Y2AlSi2 (Immm): calculated and measured properties

Volume. Calculations give 20.24 Å³/atom with hybrid DFT (HSE06), 20.29 Å³/atom with PET-MAD-S 1.6 (machine-learned potential), 20.36 Å³/atom with DFT (r2SCAN), 19.79 Å³/atom with AM05, 20.43 Å³/atom with optB88-vdW, 20.39 Å³/atom with MACE-MPA-0 (machine-learned potential), 19.3 Å³/atom with DFT (LDA), 20.12 Å³/atom with r²SCAN+D3(BJ)-ATM, 20.43 Å³/atom with DFT (PBE), 20.26 Å³/atom with HSE12s, 20.44 Å³/atom with PET-OMat-S (machine-learned potential), 19.84 Å³/atom with DFT (PBEsol), 19.83 Å³/atom with PET-OMAD-S (machine-learned potential) and 20.12 Å³/atom with HISS. In the lab it is 20.17 Å³/atom (diffraction).